Computed values

Calculations on CdIrMnO6 (P-31c) with r²SCAN yield a density ρ of 7.20 g cm⁻³ and an atomisation energy per atom of 4.45 eV atom⁻¹.

Calculations on CrLi3NaO5 (P-1) with r²SCAN yield a cell volume per atom of 9.4 Å³ per atom.

Calculations on Ca2Cl6Sr (C2/c) with r²SCAN+rVV10 yield a calculated lowest direct bandgap of 5.45 eV.

Calculations on TiRe3B2 (Fmm2) with r²SCAN yield an enthalpy of formation of -0.47 eV atom⁻¹.

Calculations on CrCuAlSi (P4/nmm) with r²SCAN yield a total magnetic moment per atom of 0.00 μ_B/atom.

Calculations on Gd2GeBr2 (P-3m1) with r²SCAN+rVV10 yield a cell volume per atom of 29.5 Å³ per atom.

With HSE06, we obtain for InP2Se6Tl (P-1) a calculated band gap Eg of 2.18 eV.

Calculations on B2CoO6Sn (R-3) with r²SCAN+rVV10 (remark: the magnetic order is undecided) yield a total magnetic moment per atom of 0.30 μ_B/atom. When B2CoO6Sn (R-3) is measured, the saturation moment per atom is 0.213 μB (powder, in a saturating field, 1.8 K, saturation magnetization in fields up to 14 T).

Calculations on Rb2As3 (Fmmm) with r²SCAN yield an enthalpy of formation of -0.55 eV atom⁻¹.

Calculations on LiNbO5Pb2 (P4mm) with r²SCAN yield a density ρ of 7.08 g cm⁻³, a decomposition energy ΔEd (compound minus competing phases) of 66 meV per atom and an atomisation energy per atom of 5.13 eV atom⁻¹.

With r²SCAN, we obtain for BaCsSb (Pnma) an enthalpy of formation of -1.01 eV atom⁻¹.

Calculations on HgSb3Zr5 (P63/mcm) with r²SCAN yield a cell volume per atom of 21.8 Å³ per atom.